| Compound | Symmetry | Case | Method | Computed direct band gap [eV] | observed |
|---|---|---|---|---|---|
| Cs1 I1 | - | (110)-oriented slab, about 10 Å thick | HSE06 | 4.115 | - |
| In4 S2 Se1 Te1 | Cm | 2D slab, 1 layer | HSE06@PBE | 2.126 | - |
| F6 Sn1 Zr1 | P2/c | 2D slab, 1 layer | PBE0@PBE | 7.101 | - |
| As1 Ga1 In1 P1(11-20) surface | P3m1 | 6.1 Å film | HSEsol | 2.041 | - |
| Hf1 O4 Si1(110) surface | I4$_{1}$/amd | 7.0 Å film | PBEsol | 4.290 | - |
| Al2NP | R3m | - | HSE06 | 0.168 | - |
| Nb1 O4 Sc1 | Pmn2$_{1}$ | - | PBEsol | 2.633 | Nb1 O4 Sc1 (monoclinic wolframite-type, P2/c): band gap = 4.8 eV (powder, UV-vis diffuse reflectance) |
| S1 Se2 Te1 W2 | Cm | - | GLLB-SC | 1.626 | - |
| stishovite (SiO$_{2}$) | P4$_{2}$/mnm | (110) surface, 5.9 Å film | PBE+D3 | 3.964 | bulk SiO2 (P42/mnm): optical gap = 8.75 eV (single crystal, 290 K, optical absorption threshold) |
| Al2 Ga1 In1 S6(010) surface | Cm | 7.4 Å film | PBE | 0.723 | - |
| Al1 Ga2 Sb3 | Imm2 | - | rVV10 | 0.283 | - |
| ordered WS$_{1.5}$Se$_{0.5}$ | Cm | - | HSE06@PBE | 1.979 | - |